HSE06 gives Cs$_2$GeTe$_2$ (Ibam) an E$_f$ of -0.7 eV atom⁻¹.
Experiment gives unstrained K2S3 (Cmc21) a volume of 27.08 Å³/atom (diffraction). SevenNet-0+D3(BJ) (machine-learned potential) gives K$_2$S$_3$ (Cmc2$_1$) (+1.6% uniaxial strain parallel to [100]) a cell volume per atom of 26 A^3/atom.
r2SCAN gives ZnCr$_2$C (R$\bar{3}$m) an average DOS within approximately ±0.2 eV of the Fermi level of 0.882 states/eV per atom and an average band velocity magnitude at E$_F$ of 2.697 10⁵ m/s.
When unstrained WSe2 (2H, P63/mmc) is measured, the band gap is 1.3 eV (time-resolved ARPES). HSE06+D3 gives WSe$_2$ (P$\bar{6}$m2) ((0001)-plane biaxial strain: +1.5%) a theoretical energy gap of 1.6 eV.